Computed values

PBEsol run on Ga2Sc5Si (space group Fmmm, #69), Ga_Si^{×} defect, 32-atom cell, chemical potentials of the pure elements (remark: doubtful: it relaxed to a cell whose proportions differ from the given one's by over 8%) finished: defect formation energy = 0.46 eV
SevenNet-0 (machine-learned potential) run on Ga2CuInO4 (space group P-6m2, #187), (11-20) face, thickness t = 6.0 Å (remark: doubtful: the cells may differ in a second way, such as a distortion that only some of them made, so their differences needn't come from the stated change) finished: surface energy σ = 0.59 J/m2
PBEsol run on L10 NiFe (space group P4/mmm, #123) finished: cell parameter a = 2.477 angstrom, c-axis length = 3.543 angstrom, D_calc = 8.753 g/cm^3, mean nearest-neighbor separation = 2.477 angstrom, minimum interatomic distance = 2.477 angstrom; vs measured: a = 2.533, c = 3.582 Å (diffraction); NiFe (tetrataenite, P4/mmm): density = 8.275 g/cm³ (calculated from cell)
r²SCAN+SOC run on Ca3PtGa3Sn2 (space group P31m) finished: electronic DOS in a window of about ±0.4 eV centered on the Fermi energy = 0.337 states/eV per atom